Simulation summary

Q: What does DFT-r2SCAN give for orthorhombic Ti2SrN3 (Immm)?
A: The electron-phonon coupling strength λ is 0.349 and the electron mean free path λ (300 K) is 5.271 nm.

Measurements on unstrained MoP2 (orthorhombic Cmc21) find a band gap of 0 eV (metallic, no gap).
Q: What does HISS give for monoclinic MoP2 (C2/m) (+3% biaxial strain in (001), no Poisson relaxation)?
A: The calculated E_g is 0.00 eV.